crystal	space group	system	method	remark	result	measured
TaNb2AsO10	Pm	at 8 GPa	GLLB-SC	-	calculated energy band gap 1.92 eV	-
O4 Sc1 Ta1	I$\bar{4}$m2, #119	uniaxially strained by -3% along [100]	HSE06	-	calculated energy band gap 4.30 eV	-
Cd2 S3 Se1 Zn2	P3m1, #156	-	Stillinger-Weber (force field)	-	single-crystal elastic constant C44 29.35 GPa	-
zinc-blende CdTe	F-43m	+1% biaxial strain in the (111) plane	GW (G0W0@PBE)	-	calculated energy band gap 1.32 eV	unstrained CdTe (cubic, F-43m): band gap = 1.45 eV
IrO2	P42/mnm	-1% uniaxial strain along [001]	LDA	-	cell volume per atom 10.2 Å³/atom	unstrained IrO2 (P42/mnm): volume = 10.68 Å³/atom (diffraction)
Al1 Au1 Cu1 Ni1	F$\bar{4}$3m, #216	-	PW91	-	cell volume per atom 13.9 Å³/atom	-
Ga5P2As2Sb	R3m	on the lattice of In5P2As2Sb	PBE	-	calculated energy band gap 0.00 eV	-
O4 Ti1 V1	Pc, #7	+2.25% (001) biaxial strain, out-of-plane dimension fixed	PET-OMat-S (machine-learned potential)	-	energy difference ΔE with respect to the unstrained lattice 12.15 meV per atom; average in-plane stress (tensile positive) 7.480 GPa	-
Hf1 O6 Pb2 Ti1	R3m, #160	+1.5% (11$\bar{2}$0) biaxial strain	PBEsol	-	hole effective mass m$_h$* harmonically averaged over directions 0.617 m₀; energy difference ΔE with respect to the unstrained lattice 3.885 meV per atom; average in-plane stress (tensile positive) 3.308 GPa	-
Mo1 S2 Te2 W1	P$\bar{6}$m2, #187	uniaxially strained by -0.5% along [0001]	PBE+D3(BJ)	-	softest optical mode frequency at q = 0 (negative if unstable) 36.61 cm^-1	-
CdHgSnS4	I-4	-	PBE	-	calculated minimum direct band gap 0.994 eV	-
In1 O3 Sc1	Cc, #9	-	r2SCAN+rVV10	-	calculated minimum direct band gap 3.008 eV	-
tetragonal LaOCl	-	+4.5% (100) biaxial strain	WC	-	electron effective mass m* 1.05 m₀	-
Cu1 Sn4	Ccce, #68	-1% (001) biaxial strain	PBE	doubtful	N(E) within ~0.2 eV of E$_F$ 0.428 states/eV per atom	-
Ga2S2Te	I41md	+0.8% biaxial strain in the (001) plane	PBE+D3(BJ)	-	calculated minimum direct band gap 2.250 eV	-
gray tin (Sn)	-	-	PBEsol	-	K$_0$ 42 GPa	bulk modulus = 42.6 GPa (α (diamond cubic))